Calculated properties

- rhombohedral aluminium arsenite (R-3, No. 148): rev-vdW-DF2 volume per atom 12.7 Å³ per atom
- trigonal SrIr2P2 (P3_221, No. 154): r²SCAN volume per atom 18.6 Å³ per atom
- monoclinic GaRuO4 (P2_1/c, No. 14): r²SCAN volume per atom 10.3 Å³ per atom
- cubic PtGeTe (P2_13, No. 198): r²SCAN+rVV10 volume per atom 20.6 Å³ per atom
- cubic Co7Pt (Fm-3m, No. 225): PBEsol volume per atom 11.1 Å³ per atom
- tetragonal VCo2Ni (P4/mmm, No. 123): r²SCAN volume per atom 10.9 Å³ per atom
- monoclinic ordered Sn0.5Ge0.5Te (Pm, No. 6): r²SCAN+rVV10 volume per atom 30.1 Å³ per atom
- SrCoRuO5 (C2/c): r²SCAN+U volume per atom 12.9 Å³ per atom
- triclinic Cu8HfSi3S12 (P1, No. 1): B3LYP volume per atom 19.4 Å³ per atom
- orthorhombic FeIn11Mo12O48 (Cmmm, No. 65): r²SCAN+U volume per atom 11.9 Å³ per atom
- orthorhombic NdNb2O6F (Imma, No. 74): r²SCAN+rVV10 volume per atom 14.2 Å³ per atom
- rhombohedral Ta8Rh (R-3, No. 148): r²SCAN volume per atom 17.5 Å³ per atom
- Ti3GeO (Cmcm): r²SCAN volume per atom 13.3 Å³ per atom
- monoclinic Sr2Si3 (P2_1/m, No. 11): r²SCAN volume per atom 25.1 Å³ per atom
- hexagonal LiBaSb (P6_3/mmc, No. 194): r²SCAN volume per atom 32.1 Å³ per atom [observed: volume = 31.22 Å³/atom (293 K, diffraction)]
- orthorhombic BiMoO4 (Pna2_1, No. 33): r²SCAN volume per atom 13.5 Å³ per atom